N_i× in monoclinic CuIn4 in C2/m, No. 12 (supercell of 30 atoms, under indium-rich conditions) was studied in PBEsol, where its formation energy equals 1.18 eV.
Within rVV10, trigonal Pt5S4Se5Te in P3m1, No. 156 is found to have a density of states within about 0.4 eV of the Fermi level of 0.324 states/eV per atom.
Within r2SCAN+SOC, tetragonal IrRh2 in I41/amd, No. 141 is found to have a density of states within about 0.4 eV of the Fermi level of 1.172 states/eV per atom.
Within HSE06, the rhombohedral Pd2NiAu(10-10) surface in R-3m, No. 166 (film 5.6 angstroms in thickness) is found to have a density of states within about 0.2 eV of the Fermi level of 0.306 states/eV per atom, a spin polarisation near the Fermi level of -30.29 % and a largest spin moment on one atom of 1.478 μB.
Within HSE06, the tetragonal Ti6RuFe(100) surface in I4/mmm, No. 139 (film 10.6 angstroms in thickness) is found to have a calculated band gap of 0.00 eV.
the hexagonal Y3PtPd2Sn3(10-10) surface in P-62m, No. 189 (film 6.4 angstroms in thickness) was studied in HSE06, where its work function equals 3.17 eV.
Within HSE06, N_O in rhombohedral CdCoC2O6 in R-3, No. 148 (sublattice concentration 1/24) is found to have a calculated gap between filled and empty levels of 2.712 eV, a net spin moment of the cell of 13 μB and a largest spin moment on one atom of 2.792 μB.
The (100) surface of La2Pd2In in P4/mbm (7.8 Å film) was studied in MVS, where its work function equals 2.63 eV.
Within PET-OMat-S (machine-learned potential), the hexagonal Ni3InBi(11-20) surface in P-6m2, No. 187 (film 4.3 angstroms in thickness) is found to have a surface energy of 0.67 J/m².
Au_Pd in monoclinic MnFe3PdNi in Pm, No. 6 (sublattice concentration 1/6) was studied in r2SCAN, where its density of states within about 0.4 eV of the Fermi level equals 0.661 states/eV per atom and its spin polarisation near the Fermi level equals -59.54 %.
Within r2SCAN, the orthorhombic Pd4Ni2Ge2Si(010) surface in Amm2, No. 38 (film 10.9 angstroms in thickness) is found to have a work function of 4.63 eV.
Re substituting for Bi in Bi4Si3O12 in I-43d (1 in 8) was studied in r2SCAN+SOC (remark: doubtful), where its calculated widest gap near the Fermi level equals 1.271 eV. Experiment gives undoped Bi4Si3O12 (I-43d) an optical gap of 4.35 eV (single crystal, transmission cut-off wavelength).